Calculated properties

formula & space group & case & functional & remark & result & experiment \\
\hline
Al₄BiAs₂Sb & R3m & (11-20) facet, 10.7 Å thick & PBE+D3 & doubtful: it includes the strain energy of another functional's geometry & specific surface energy 0.68 J m-2 & - \\
LuBa₂Cu₃O₆ & P4/mmm & (101) facet, 10.9 Å thick & r²SCAN & doubtful & E_vac − E_F 3.41 eV & - \\
ordered Sn₀.₅Si₀.₅C & P3m1 & Sb-for-Si substitution (Sb_{Si}) (site 1 of 2), site fraction 1/8 & PET-OMat-S (machine-learned potential) & - & energy of substitution 2.31 eV & - \\
mercury selenide & - & slab model of the (110) surface, slab thickness of about 9 Å & DFT-LDA & - & ionization energy 5.38 eV & - \\
zinc sulphate & I-4 & (100) facet, 5.0 Å thick & HSE06@PBE & - & calculated electronic band gap 6.14 eV & - \\
pyrite-type platinum diantimonide & - & - & r²SCAN & - & near-Fermi-level density of states (DOS, window half-width ≈ 0.4 eV) 0.137 states/eV per atom & - \\
Mo3AlC2 & P63/mmc & - & r²SCAN & - & near-Fermi-level density of states (DOS, window half-width ≈ 0.4 eV) 0.710 states/eV per atom & - \\
rocksalt zinc oxide & Fm-3m & - & vdW-DF-cx & - & calculated minimum direct band gap 2.304 eV & ZnO (wurtzite, P63mc): band gap = 3.2 eV \\
TaCoMo & P3m1 & - & GGA-PBEsol & - & total magnetic moment per atom 0.70 Bohr magnetons per atom & - \\
MgCdSnGeO6 & R3 & - & GGA-PBEsol & - & crystallographic density D_x 6.397 g/cm^3; average nearest-neighbour interatomic distance 1.973 Å; unit cell dimension a 5.257 Å; length of lattice vector c 13.80 Å; Mg–neighbour distance averaged over the 6 closest atoms 2.101 Å; Cd–neighbour distance averaged over the 6 closest atoms 2.332 Å & - \\
AuCu3-type LuPd₃ & - & (111) facet, 9.3 Å thick & GGA-PBE & - & near-Fermi-level density of states (DOS, window half-width ≈ 0.2 eV) 0.539 states/eV per atom & - \\
CsSrGa₄H₄ & P2/m & neutral H vacancy (V_{H}) (site 2 of 2), 40-site supercell & AM05 & - & near-Fermi-level density of states (DOS, window half-width ≈ 0.4 eV) 0.169 states/eV per atom & - \\
MnNiCl4 & - & sheet & HSE & - & highest spin magnetic moment among all atomic sites 4.447 μB & - \\
L12 PdAu3 & Pm-3m & neutral Au-on-Pd antisite, 32-atom cell, Au-rich & RPBE & doubtful: it includes the strain energy of another functional's geometry & formation energy E_f -0.03 eV & - \\
rhombohedral antimony & R-3m & substitutional Si impurity (Si_{Sb}), site fraction 1/32 & r²SCAN & - & unit cell dimension a 4.305 Å; length of lattice vector c 11.61 Å; mean distance between the dopant and its 3 nearest neighbours 2.706 Å; atomic volume change ΔΩ/Ω_0 -1.834 % & - \\
theta-aluminum oxide & C2/m & - & revPBE+D3 & - & atomic volume 9.5 Å^3/atom & volume = 9.37 Å³/atom (diffraction) \\